Computed values

PET-MAD-S 1.6 (machine-learned potential) predicts that intermetallic Pd7In in I4/mmm (ε_[100] = +2%, uniaxial) has a volume per atom of 15.5 Å³ per atom.
MS-B86bl gives rutile IrO2 (ε_[001] = -3%, uniaxial) a volume per atom of 10.7 Å³ per atom. When unstrained IrO2 (P42/mnm) is measured, the volume is 10.68 Å³/atom (diffraction).
HSE06 predicts that intermetallic TaMnRh2 in P4/mmm (remark: doubtful: it relaxed to a cell whose proportions differ from the given one's by over 8%) has a volume per atom of 14.9 Å³ per atom.
r2SCAN predicts that ZrNb2N3 (zirconium niobium nitride) in R32 has a volume per atom of 11.1 Å³ per atom.
HSE06 predicts that Ta6O in C2/m (at 20 GPa) has a volume per atom of 15.1 Å³ per atom.
SevenNet-0 (machine-learned potential) predicts that intermetallic IrNiSn4 in P4/mmm has a volume per atom of 21.6 Å³ per atom.
r2SCAN predicts that intermetallic Pt8Ga in I4/mmm has a volume per atom of 15.1 Å³ per atom.
vdW-DF3-opt1 gives HfZrSe2Te2 in P-3m1 (+1% biaxial strain in the (0001) plane) a volume per atom of 27.3 Å³ per atom.
HSEsol gives MgPtPdSi (magnesium platinum palladium silicide) in F-43m a volume per atom of 14.1 Å³ per atom.
SevenNet-0+D3(BJ) (machine-learned potential) gives BaMgB2O5 in C2 a volume per atom of 13.2 Å³ per atom.
LDA predicts that RuGe in Pm-3m has a volume per atom of 13.2 Å³ per atom.
r2SCAN+D3(BJ) predicts that 1T-VTe2 in P-3m1 has a volume per atom of 25.6 Å³ per atom. In experiments on VTe2 (C2/m), the volume is 24.47 Å³/atom (diffraction).
r2SCAN gives GaAl2PAs2 in P3m1 (ε_biax = +2.4% in the (0001) plane) a volume per atom of 22.8 Å³ per atom.
r2SCAN gives YbNi4Cd in F-43m (-1% biaxial strain in the (111) plane) a volume per atom of 13.7 Å³ per atom.
PET-OMat-S (machine-learned potential) predicts that Hf2IrCu in Fm-3m has a volume per atom of 17.3 Å³ per atom.
MACE-MPA-0 (machine-learned potential) gives BaCa8As2P4 in P1 a volume per atom of 28.7 Å³ per atom.
r2SCAN gives rock salt TaC in Fm-3m (ε_biax = +0.8% in the (110) plane) a volume per atom of 11.2 Å³ per atom. Experiment gives unstrained TaC (Fm-3m) a volume of 11.04 Å³/atom (diffraction).
r2SCAN gives Cd3Se2Te in Pmm2 a volume per atom of 30.9 Å³ per atom.
LDA gives Be3Mg2CdSe6 (beryllium magnesium cadmium selenide) in C2 a volume per atom of 20.8 Å³ per atom.
PBEsol gives intermetallic W3Mo5 in Im-3m a volume per atom of 15.5 Å³ per atom.
PBEsol gives Be3Hg5S6Se2 in P3m1 a volume per atom of 21.6 Å³ per atom.
r2SCAN predicts that Mo2BP in P63/mmc has a volume per atom of 12.8 Å³ per atom.
GFN1-xTB (tight binding) gives Be3ZnSeTe3 in Pm a volume per atom of 22.1 Å³ per atom.
r2SCAN predicts that intermetallic CaMgAl in Imma has a volume per atom of 24.3 Å³ per atom.